Computed values

r²SCAN run on Ir7Nb5 (Pmm2) finished: mean atomic volume = 15.6 Å3/atom
HSE06 run on BaPbAl4S8 (P422) finished: mean atomic volume = 24.4 Å3/atom
HSE06 run on Pb8S5SeTe2 (P2/m), +1.5% strain applied along the [001] axis finished: mean atomic volume = 29.0 Å3/atom
WC run on Sr2In6Cd (P-3m1) finished: mean atomic volume = 27.4 Å3/atom
MACE-MPA-0 (machine-learned potential) run on Pd2Si3Ge (Pn-3m) finished: mean atomic volume = 17.1 Å3/atom
GGA-PBEsol run on chalcopyrite-type CuPN2, -1.6% strain applied along the [001] axis finished: mean atomic volume = 9.4 Å3/atom
r²SCAN+SOC run on Bi2Pb7 (P-31m), -2.4% isotropic strain within the (0001) plane finished: mean atomic volume = 31.5 Å3/atom
GGA-PBEsol run on SnZn3Se2Te2 (P4/mmm) finished: mean atomic volume = 22.8 Å3/atom
PET-OMat-S (machine-learned potential) run on K4Cd4As2BiSb (I4mm) finished: mean atomic volume = 31.5 Å3/atom
GGA-PBEsol run on Ti2CaSrO6 (P4/mmm) finished: mean atomic volume = 11.6 Å3/atom
PET-OMat-S+D3(BJ) (machine-learned potential) run on Nb2FeS6 (Cm), +0.8% strain applied along the [010] axis finished: mean atomic volume = 17.4 Å3/atom
r²SCAN run on Ga3AlAu4Zr4 (P-43m), +3% strain applied along the [001] axis finished: mean atomic volume = 20.7 Å3/atom
r²SCAN run on C14H18Br2At2N2 (P-1), at 1.5 GPa finished: mean atomic volume = 11.4 Å3/atom
HSE06+D3(BJ) run on C6H15N3O7 (P21), at 3 GPa finished: mean atomic volume = 7.6 Å3/atom; vs measured: C6H15N3O7 (P21) at ambient pressure: volume 8.63 Å³/atom (98 K, diffraction)
PET-OMat-S (machine-learned potential) run on TaFeLaBaO6 (I-4), -2.4% strain applied along the [100] axis finished: mean atomic volume = 13.6 Å3/atom
r²SCAN+rVV10 run on Bi2O3 (R3m) finished: mean atomic volume = 18.3 Å3/atom; vs measured: Bi2O3 (P-421c): volume 16.88 Å³/atom (diffraction)